Calculated properties

| Crystal | Symmetry | Case | Functional | Cell volume per atom [Å3/atom] | lab value |
|---|---|---|---|---|---|
| SnGe6C | P3m1 | - | LDA | 20.1 | - |
| TaNb2N3 | P-6m2 | - | LDA | 10.5 | - |
| WAsI | Pm | under biaxial strain of -3% in the (001) plane | vdW-DF-C09 | 21.9 | - |
| ordered Ge0.5Si0.5O2 | F-43m | - | PBE | 19.1 | - |
| face-centered cubic Au | - | - | PBE | 17.8 | volume = 16.96 Å³/atom (diffraction) |
| ordered Ge0.125Si0.875 | P-4m2 | under biaxial strain of -3% in the (001) plane | PBE | 20.1 | - |
| MgCu3O4 | Cm | - | SevenNet-0 (machine-learned potential) | 11.8 | - |
| Ga3P2Sb | I-4m2 | - | r2SCAN | 23.1 | - |
| WHfSi2 | P-6m2 | - | PBE | 16.4 | - |
| CuNi4AlSe8 | F-43m | - | PBEsol | 18.2 | - |
| YScAuGa | F-43m | - | PBEsol | 20.7 | - |
| YRu2P2 | I4/mmm | under uniaxial strain of +2% in the [001] direction | PBEsol | 15.4 | - |
| zincite (ZnO) | - | - | PBE+D3(BJ) | 12.1 | volume = 11.90 Å³/atom (298 K, diffraction) |
| TaNbO5 | Pmn21 | under biaxial strain of -1.5% in the (001) plane | PBEsol | 13.6 | - |
| cubic PbTiO3 | Pm-3m | started as Pmmm | PBE | 12.5 | PbTiO3 (P4mm): volume = 12.62 Å³/atom (298 K, diffraction) |
| Fe2Mn | I4/mmm | under uniaxial strain of -1.5% in the [110] direction | MEAM (force field) | 12.0 | - |